First-principles data

Co-Ti-Ga compound Co2TiGa (space group Fm-3m) by LDA -> formation energy from the elements -0.6 eV atom⁻¹; vs measured: formation enthalpy = -217 kJ/mol (give or take 0.027, at 298 K, by direct synthesis calorimetry)
rock-salt tin telluride by GGA-PBE -> formation energy from the elements -0.3 eV atom⁻¹; vs measured: formation enthalpy = -61 kJ/mol (cubic)
zabuyelite (Li2CO3) (space group C2/c) by r²SCAN+D4 -> formation energy from the elements -2.0 eV atom⁻¹; vs measured: formation enthalpy = -2.1 eV/atom (thermochemical compilation)
FePS3 (space group C2/m) by r²SCAN -> formation energy from the elements -0.4 eV atom⁻¹
Cl2 Nb1 S2 (space group C2/m) by revPBE (remark: it relaxed far from the starting structure) -> formation energy from the elements -1.0 eV atom⁻¹
NaClO3 (space group P213) by r²SCAN -> formation energy from the elements -0.7 eV atom⁻¹; vs measured: formation enthalpy = -365.8 kJ/mol (cubic)
Rb2Cu2TiS4 (rubidium copper titanium sulfide) (space group P42/mcm) by GGA-PBE -> formation energy from the elements -1.1 eV atom⁻¹
delafossite silver indium oxide by GGA-PBEsol -> formation energy from the elements -1.1 eV atom⁻¹